CdGa4Sb4S (space group No. 160) by MS0 => average volume per atom 28.1 A^3/atom
HfPtNiGa (space group No. 216) by PET-OMat-S (machine-learned potential) => average volume per atom 15.5 A^3/atom
α-PbO (space group No. 129), -1.5% uniaxial strain along [001] by rev-vdW-DF2 => average volume per atom 20.3 A^3/atom [measured: unstrained PbO (P4/nmm): volume 19.64 Å³/atom (2 K, diffraction)]
BaSi2 (space group No. 212) by HISS => average volume per atom 25.1 A^3/atom [measured: BaSi2 (P-3m1): volume 25.20 Å³/atom (diffraction)]
alpha-cristobalite GeO2, +2.25% uniaxial strain along [100] by PBEsol => average volume per atom 15.1 A^3/atom [measured: unstrained GeO2 (P42/mnm): volume 9.21 Å³/atom (diffraction)]
Hf2Ge (space group No. 140) by PET-OMAD-S (machine-learned potential) => average volume per atom 18.8 A^3/atom
AuGeSiP3 (space group No. 8) by PBEsol => average volume per atom 19.7 A^3/atom
Ta4CuAl3 (space group No. 156) by SevenNet-l3i5 (machine-learned potential) => average volume per atom 16.9 A^3/atom
Nb2Ni3Co (space group No. 166), at 5 GPa by r2SCAN => average volume per atom 12.4 A^3/atom
Zr3SeS2H3Cl3 (space group No. 8) by HSE06+D3(BJ) => average volume per atom 16.4 A^3/atom
MgCdZn2Te2S2 (space group No. 3) by PET-OMAD-S (machine-learned potential) => average volume per atom 25.7 A^3/atom
Fe2CrCSn (space group No. 123) by r2SCAN => average volume per atom 12.4 A^3/atom